DFT (r2SCAN) run on monoclinic Sb4S5 (P21) finished: r2SCAN electronic dielectric constant = 7.05
DFT (r2SCAN) run on monoclinic Nb15MoO40F (C2) finished: r2SCAN electronic dielectric constant = 5.13
DFT (r2SCAN) run on monoclinic strontium metaniobate finished: r2SCAN electronic dielectric constant = 4.71
DFT (r2SCAN) run on orthorhombic LaBiF6 (Amm2) finished: r2SCAN electronic dielectric constant = 3.04
DFT (r2SCAN) run on Sb2Te2S (Pnma) finished: r2SCAN electronic dielectric constant = 21.18
DFT (r2SCAN) run on Ruddlesden–Popper Sr3Ti2O7 (I4/mmm) finished: r2SCAN electronic dielectric constant = 4.90; vs experiment: electronic permittivity = 4.7 (powder, infrared reflectivity fit)
DFT (r2SCAN) run on wolframite-type scandium tantalate finished: r2SCAN electronic dielectric constant = 4.66
DFT (r2SCAN) run on cubic spinel CuIn5S8 finished: r2SCAN electronic dielectric constant = 7.49